DFT results

[HSE06] Pd6Pt2V (Fmmm), (1 0 0) face, 5.8 Å thick layer (remark: doubtful: it includes the strain energy of another functional's geometry): E_surf = 1.72 J/m2
[HSE06+D3(BJ)] WMoS4 (Cmm2): theoretical bandgap = 1.50 eV [measured: WMoS4 (alloy, P63/mmc): band gap = 1.4 eV (photoluminescence at ambient conditions)]